First-principles data

Task: estimate the PET-MAD-S 1.6 (machine-learned potential) result for Nb₃Hf₅ [Pm] (at 5 GPa).
Answer: atomic volume 19.8 Å³ per atom

Task: estimate the DFT-LDA result for Li3Ag [Fm-3m].
Answer: atomic volume 15.1 Å³ per atom

Q: What does MACE-MPA-0 (machine-learned potential) give for HfTaSi [Ima2]?
A: The atomic volume is 17.4 Å³ per atom.

Q: What does r²SCAN give for GaAs?
A: The atomic volume is 22.9 Å³ per atom.
Experimentally, it has a volume of 22.59 Å³/atom (diffraction).

Q: What does r2SCAN+D3(BJ) give for BiI₂ [I4/mmm]?
A: The atomic volume is 34.8 Å³ per atom.

Task: estimate the GGA-PBE result for LaNbSi2 [Pmn21].
Answer: atomic volume 19.9 Å³ per atom

Q: What does GGA-PBE give for In₅Cu₂ [I4/mmm] (at 6 GPa)?
A: The atomic volume is 19.9 Å³ per atom.

Task: estimate the AM05 result for Ni₂Li₃SbO₆ [C2/m].
Answer: atomic volume 9.5 Å³ per atom
Experiment gives Ni2Li3SbO6 (C2/m) a volume of 9.40 Å³/atom (298 K, diffraction).

Task: estimate the MEAM (force field) result for AlN [P6₃/mmc] (uniaxial strain ∥ [112̄0]: +1.5%).
Answer: atomic volume 9.0 Å³ per atom
In the lab, unstrained AlN (P63mc) shows a volume of 10.43 Å³/atom (diffraction).

Task: estimate the PET-OMat-S (machine-learned potential) result for Zn₇HgSeTe₇ [Pm].
Answer: atomic volume 29.7 Å³ per atom

Task: estimate the GGA-PBEsol result for Ta₂AgLiO₆ [R32] (+1.5% equibiaxial strain in (0001)).
Answer: atomic volume 11.6 Å³ per atom

Task: estimate the rev-vdW-DF2 result for W₂SSe₃ [P3m1].
Answer: atomic volume 20.2 Å³ per atom